Computed values

| Crystal | Space group | Case | Functional | V/N [Å³ per atom] | experimental value |
|---|---|---|---|---|---|
| orthorhombic MoPt₃ | No. 47 | - | r2SCAN+rVV10 | 15.0 | - |
| BeZnSnSiAs4 | I-4 | - | PBEsol | 21.7 | - |
| trigonal ScAgSe₂ | No. 156 | - | LDA | 22.1 | - |
| trigonal PtNiCuAl₃ | No. 156 | under uniaxial strain of -1.2% in the [11̄00] direction | EAM (force field) | 14.2 | - |
| HfZrO4 | Cmmm | - | SCAN+rVV10 | 12.5 | - |
| trigonal TaCo₂As₂ | No. 164 | - | optB86b-vdW | 14.8 | - |
| orthorhombic Sr₂SnO₄ | No. 64 | - | HSE06 | 14.8 | - |
| orthorhombic Br₃F | No. 36 | pressurized to 4 GPa | rVV10 | 23.0 | - |
| half-Heusler TiPtGe | - | ε_biax = -3% in the (110) plane | r²SCAN | 16.9 | - |
| orthorhombic KLa₂F₇ | No. 65 | - | PBEsol | 20.0 | - |
| CaAuH3 | R3m | - | r²SCAN | 12.7 | - |
| tetragonal SrPtPb₃ | No. 107 | pressurized to 5 GPa | rev-vdW-DF2 | 28.5 | - |
| rhombohedral RbIBr₂ | No. 166 | - | SG4 | 37.8 | - |
| monoclinic LiAgAl₂TeSe₃ | No. 8 | - | r²SCAN | 25.2 | - |
| ScAg2Zn3 | P6/mmm | - | HSE06 | 17.4 | - |
| α-Ti | No. 194 | under uniaxial strain of +1% in the [0001] direction | r²SCAN | 17.4 | unstrained Ti (P63/mmc): volume 17.66 Å³/atom (diffraction) |